Calculated properties

Within r2SCAN, O6SbSr2Ta in C2/m, no. 12 is found to have a theoretical Eg of 1.74 eV.

Within Boltzmann equation in PET-MAD, on a structure that the potential relaxed and DFT didn't, CaZnNCl in Cmcm (temperature: 300) is found to have an average κL at 300 K (MLIP, BTE) of 7.11 W/m-K, a κL along the highest-κL direction (BTE, MLIP, 300 K) of 10.99 W/m-K, a smallest eigenvalue of κ_lat (ML potential, phonon BTE, T = 300 K) of 3.66 W/m-K, a MLIP-based Boltzmann-transport lattice thermal conductivity anisotropy (highest/lowest direction) at 300 K of 3.00, an average isotopically pure lattice thermal conductivity at 300 K (BTE, machine-learning potential) of 7.54 W/m-K and a MLIP-predicted mean relative line width of the phonon modes at 300 K from the Peierls-Boltzmann equation of 1.6 %.

CIr3Sc in Pm-3m, no. 221 was studied in r2SCAN, for the best-conducting or the mean polarisation, where its lowest plasmon energy for the electric field along the most conductive direction or averaged over directions equals 14.20 eV.

GaAlW2O8 in Cm was studied in HSE06, where its theoretical direct gap Eg^dir equals 2.35 eV.

Within HSE06, valentinite (antimony trioxide) (remark: without LO-TO splitting) is found to have a top zone-centre optical mode of 745 1/cm. Measurements on Sb2O3 (Pccn) find a highest zone-centre phonon of 683.3 cm⁻¹ (powder, Raman).

BiF5Hg2 in Pmc2_1, no. 26 was studied in r2SCAN, where its volume per atom equals 18.7 Å3/atom.

BrCuHgS in Pmma, no. 51 was studied in HSE06, where its theoretical Eg equals 1.87 eV.

Within r2SCAN+rVV10, Lu4Ni4Pb3 in Immm is found to have a net spin moment of 0.00 μB per atom.

Within r2SCAN, potassium tetrasilicate (K2Si4O9) in C2, no. 5 is found to have an electronic contribution to the dielectric constant of 2.19, a lowest optic-mode frequency ω_opt,min of 2 1/cm and a max. Gamma-point phonon frequency (incl. LO/TO splitting) of 1281 1/cm.

CoIn5La in P4/mmm, no. 123 was studied in linear response in PBEsol, where its λ equals 0.21.

Within HSE06+D3, AgRbTe in Pmma, no. 51 is found to have a theoretical Eg of 1.78 eV.

Within r2SCAN, SSb2Se2 in P2_1/m, no. 11 is found to have a volumetric mass density of 5.06 g/cm^3, an energy relative to the most stable decomposition products of 7 meV atom⁻¹ and an E_coh per atom of 2.91 eV atom⁻¹.

Within r2SCAN, from the optical spectrum, Pt3Ga7 in Im-3m is found to have a Drude plasma frequency of 4.98 eV.

Within r2SCAN, sodium thioantimonite (Na3SbS3) in R3m, no. 160 is found to have a hole effective mass in the heaviest direction of 3.45 m_e, an energy separation between the highest and second-highest valence bands at the VBM k-point of 0.64 eV, a smallest splitting between the lowest and next conduction bands near the conduction band minimum of 0.36 eV, a closest approach in energy of the top valence band to the next lower band around the VBM of 0.31 eV, an energy of the lowest opposite-spin conduction state above the conduction band minimum of 0.00 eV and an energy separation between the VBM and the opposite-spin valence band edge of 0.00 eV.

Within phonons alone in PBEsol, at 300 K, IrLi2Pt in Imm2, no. 44 is found to have an electron MFP at 300 K of 13.0 nm.

BaLi2Se4Si in I-42m, no. 121 was studied in r2SCAN, where its volume per atom equals 25.3 Å3/atom.

Within r2SCAN, tantalum phosphide (TaP) in Fm-3m, no. 225 is found to have a net spin moment of 0.00 μB per atom.

Hg3Ge3Si5O17 in P1 was studied in r2SCAN, where its volume per atom equals 19.1 Å3/atom.

zinc orthoborate (Zn3(BO3)2) in C2/c, no. 15 was studied in r2SCAN, where its volume per atom equals 11.1 Å3/atom. Experiment gives it a volume of 11.16 Å³/atom (diffraction).

Within BEEF-vdW, an upper bound, C3Ca2SSr in P2_1, no. 4 is found to have an energy gain from the polar distortion of 3.6 meV atom⁻¹ and a ferroelectric switching barrier of 3.6 meV atom⁻¹.

Within r2SCAN+rVV10, from the Fermi surface, Pb4Se3Ta2Te in R3m, no. 160 is found to have a mean intraband plasma frequency of 4.38 eV.

Within Boltzmann equation in r2SCAN, Ca3Bi2 in P-3m1 (temperature: 300) is found to have a BTE-calculated mean phonon thermal conductivity κph at 300 K using the r²SCAN functional of 1.85 W/m-K.

B2F4H4Na2 in P1, no. 1 was studied in r2SCAN, where its volume per atom equals 10.5 Å3/atom.

Within r2SCAN, LiMg2Pt3Sb3 in Imm2, no. 44 is found to have a lowest of the three principal plasma energies of 5.95 eV, a total solar absorptance of a smooth, flat surface of 31 %, a plasmonic figure of merit −ε′/ε″ at 633 nm of 2.55, a reflectance at 633 nm of 79 % and a visible light transmittance of a film 10 nm thick of 75 %.